Simulation summary

monoclinic Ni2FeSe4 in C2/m, 120° spin spiral
functional: GGA-PBEsol
V/N: 15.6 A^3/atom

tetragonal W3HfN2 in P4mm
functional: HSE06 hybrid DFT
V/N: 12.5 A^3/atom

monoclinic GaSc4SeS2 in P2/m
functional: r2SCAN+rVV10
V/N: 19.0 A^3/atom

CaSn2Bi2 in R-3m
functional: GGA-PBEsol
V/N: 31.4 A^3/atom

orthorhombic InPd4Co in Cmmm
functional: PET-OMat-S (machine-learned potential)
V/N: 15.5 A^3/atom

triclinic C9H6FeO8 in P-1
functional: r2SCAN+rVV10
V/N: 11.2 A^3/atom
expt.: volume 11.81 Å³/atom (100 K, diffraction)

monoclinic CdMgCa4P2As2 in Cm, +1% biaxial strain parallel to (001)
functional: PET-MAD-S 1.6 (machine-learned potential)
V/N: 24.8 A^3/atom

9R-BaRuO3 in R-3m, -2% biaxial strain in the (0001) plane
functional: SevenNet-0 (machine-learned potential)
V/N: 14.0 A^3/atom
expt.: unstrained BaRuO3 (R-3m): volume 13.78 Å³/atom (diffraction)

In5AlP5Sb in Pmm2, -2% uniaxial strain along [100]
functional: MACE-MPA-0 (machine-learned potential)
V/N: 26.7 A^3/atom

monoclinic VMgI4 in P2/m
functional: rev-vdW-DF2
V/N: 32.7 A^3/atom

monoclinic Ag3K2Br5 in C2/m
functional: SevenNet-l3i5+D3(BJ) (machine-learned potential)
V/N: 28.4 A^3/atom

monoclinic Hg3ZnMg2Sr2Si4 in Pm
functional: r2SCAN meta-GGA
V/N: 22.1 A^3/atom